DFT results

ThSi2-type barium digermanide by r2SCANh -> theoretical band gap 0.00 eV; vs observed: BaGe2 (orthorhombic, Pnma): band gap = 1.0 eV
rock-salt CaO (Fm-3m) by optB88-vdW -> volume 13.8 Å³/atom; vs observed: volume = 13.95 Å³/atom (298 K, diffraction)
chalcostibite CuSbS2 (Pnma) by revPBE+D3 -> lattice constant a 5.966 Å, lattice constant b 3.730 Å, lattice constant c 14.092 Å; vs observed: a = 6.016, b = 3.797, c = 14.499 Å (powder XRD, on the paper's own axes)
cubic FeV₂O₄ by revPBE -> bulk modulus 172 GPa
rutile nickel difluoride (#136) by HSE06 hybrid DFT -> elastic constant C33 218 GPa, elastic constant C44 45.3 GPa, elastic constant C66 97.8 GPa; vs observed: C33 = 220.8 GPa (300 K, ultrasonic pulse superposition), C44 = 46.5 GPa (300 K, ultrasonic pulse superposition), C66 = 99.4 GPa (300 K, ultrasonic pulse superposition)
tetragonal potassium azide by B3LYP (remark: of the electrons alone, at long wavelengths) -> refractive index 1.54, birefringence 0.213; vs observed: size of the birefringence = 0.14 (at 589 nm, approximate value)
2H-aluminium nitride by revPBE+D3 -> elastic constant C33 355 GPa, elastic constant C44 112 GPa, elastic constant C66 122 GPa; vs observed: C33 = 395 GPa (hexagonal, single crystal, 298 K), C44 = 125 GPa, C66 = 131 GPa (single crystal, ultrasonic pulse-echo)
A15 Zr3Au (Pm-3n) by r2SCAN+rVV10, corrected for spin-orbit coupling -> formation energy -0.41 eV/atom
B2 caesium chloride by r2SCAN+rVV10 -> volume 34.1 Å³/atom; vs observed: volume = 34.84 Å³/atom (diffraction)
Cu2SnS3 (Cc) by HSEsol -> theoretical least direct gap 0.74 eV
F6 Gd1 K3 (#14) by vdW-DF2 -> net magnetic moment 0.70 μB/atom
Hg3AsS4Br (P63mc) by PBE0 -> theoretical band gap 3.20 eV; vs observed: optical gap = 2.43 eV (taken as an indirect gap, at room temperature, from a Tauc plot of absorption, on a single crystal)
rocksalt rubidium hydride (#225) by r2SCAN meta-GGA -> lattice constant a 6.005 Å; vs observed: a = 6.05 Å (rock salt)
cotunnite (PbCl2) (Pnma) by revPBE+D3 -> theoretical band gap 3.91 eV; vs observed: band gap = 4.86 eV (probably a direct gap, at an unstated temperature, from optical spectra, on microcrystals embedded in NaCl)
rhombohedral gallium trifluoride by RPBE -> formation energy -2.48 eV/atom; vs observed: formation enthalpy = -1175 kJ/mol
cubic scandium trifluoride by rev-vdW-DF2 -> isotropic shear modulus 42.0 GPa, isotropic Young's modulus 110 GPa, isotropic Poisson's ratio 0.303, elastic constant C11 243 GPa, elastic constant C12 17.8 GPa, elastic constant C13 17.8 GPa
alpha-strontium metasilicate (#15) by r2SCAN0 -> volume 14.7 Å³/atom; vs observed: volume = 14.92 Å³/atom (293 K, diffraction)
cubic BAs (F-43m) by RPBE -> static dielectric constant 10.0
Ag1 Rb2 S4 V1 (#70) by optB86b-vdW -> volume 27.4 Å³/atom; vs observed: volume = 28.16 Å³/atom (diffraction)
matlockite-type SrClF (P4/nmm) by revTPSS -> elastic constant C33 71.6 GPa, elastic constant C44 28.0 GPa, elastic constant C66 30.0 GPa; vs observed: C33 = 76.8 GPa (ultrasonic and Brillouin scattering), C44 = 28.7 GPa (ultrasonic and Brillouin scattering), C66 = 31.5 GPa (ultrasonic and Brillouin scattering)
vysotskite (palladium(II) sulfide) (#84) by vdW-DF2 -> lattice constant a 6.740 Å, lattice constant c 6.881 Å; vs observed: a = 6.429, c = 6.608 Å (PdS type, tP16)
O6 Rb1 Te2 Y1 (#62) by rVV10 -> lattice constant a 13.689 Å, lattice constant b 6.149 Å, lattice constant c 8.558 Å; vs observed: a = 13.728, b = 6.041, c = 8.632 Å (298 K, diffraction, on the paper's own axes)
orthorhombic praseodymium scandium oxide by optB88-vdW -> formation energy -3.78 eV/atom
3C-carborundum (#216) by r2SCAN+D3 -> formation energy -0.33 eV/atom; vs observed: formation enthalpy = -65.3 kJ/mol (cubic, beta, 298.15 K)